- MgGa2Se2STe in P1: DFT (PBEsol) shear modulus (Hill average) 17.90 GPa, Young's modulus (Hill average) 45.71 GPa, highest zone-centre vibration of the computed cell 330.0 cm⁻¹, energy of mixing from MgGa2Se3Te and MgGa2S3Te in the P1 structure 3.075 meV/atom, Poisson's ratio (Hill average) 0.277, longitudinal speed of sound in a polycrystal 3.623 km/s
- PtNiSi in P4/nmm: HSE06 hybrid DFT formation energy -0.77 eV/atom
- Zr2Ta2SiGe in Imma, #74, (001) biaxial strain, ε = +2%: HSE06 hybrid DFT volume 18.8 Å³/atom
- CoInSn4 in P4/mmm, on the lattice of CoAuSn4: r2SCAN meta-GGA Drude plasma energy (mean over directions) 5.420 eV, Drude plasma energy (in the basal plane) 5.771 eV, Drude plasma energy (along c) 4.636 eV, resistivity times mean free path, ρλ (mean over directions) 12.04 10⁻¹⁶ Ω m², resistivity times mean free path, ρλ (in the basal plane) 10.66 10⁻¹⁶ Ω m², resistivity times mean free path, ρλ (along c) 16.21 10⁻¹⁶ Ω m²
- BaPbBO3Br in P3, -1.2% biaxial strain in the (0001) plane: DFT (PBEsol) lowest optical phonon at the zone centre (negative if imaginary) 42.53 cm⁻¹, mean electronic relative permittivity 3.471, long-wavelength refractive index (mean over directions) 1.863, birefringence (extraordinary less ordinary index) -0.010
- indium(III) antimonide in P21/m, #11: BEEF-vdW mean Fermi velocity 9.049 10⁵ m/s
- Sc2Sn in P63/mmc, #194: r2SCAN+SOC volume 22.5 Å³/atom
- β-manganese monoboride: TM net magnetic moment 0.95 μB/atom; vs expt.: net moment 0.92 μB/atom (at 10 K, by vibrating-sample magnetometry, on a single crystal)
- SrMgHfPt2 in I-4m2, #119: HSE06 hybrid DFT density of states within about 0.2 eV of the Fermi level 0.513 states/eV per atom, shear modulus (Hill average) 29.73 GPa, Young's modulus (Hill average) 80.08 GPa, elastic constant C11 122.5 GPa, elastic constant C12 64.90 GPa, elastic constant C13 67.96 GPa
- InWN3 in R3c, #161: DD-r2SCANH computed smallest direct gap 2.941 eV
- Hg2GeTe4 in I-4, +2.25% shear strain between [001] and [100]: HSE06 hybrid DFT mean distance to the nearest neighbour 2.676 Å, shortest distance from Te to its first shell of neighbours 2.602 Å, longest distance from Te to its first shell of neighbours 2.865 Å
- BaSr2CaSe4 in Cmmm, #65, (010) biaxial strain, ε = -1.5%: r2SCAN meta-GGA static dielectric constant 10.8